First-principles data

* orthorhombic Sr2NiRh (space group #38): r2SCAN V/N 27 Å³/atom
* monoclinic CdZn2Se3 (space group #9), Cu_Cd: r2SCAN+rVV10, against HSE06's band edges acceptor CTL w.r.t. VBM 1.03 eV, trap depth of the deepest defect level, relative to the nearest band edge 1.03 eV
* Mg4ZrN4 (space group P-1), (010) surface: r2SCAN surface energy 1.5 J m-2
* zinc-blende calcium sulphide: r2SCANh V/N 31 Å³/atom [expt.: CaS (Fm-3m): volume 23.03 Å³/atom (diffraction)]
* CaF2-type nickel disilicide: r2SCAN total magnetic moment per atom 0.0 μB per atom
* hexagonal BiTa7O19 (space group #188): r2SCAN depth of the hole polaron level 1.82 eV, STH binding energy 0.617 eV
* trigonal ScTiO (space group #156): r2SCAN heat of formation -2.0 eV atom⁻¹
* Ni15RhSi8O32 (space group P-1): HSE06 heat of formation -2.0 eV atom⁻¹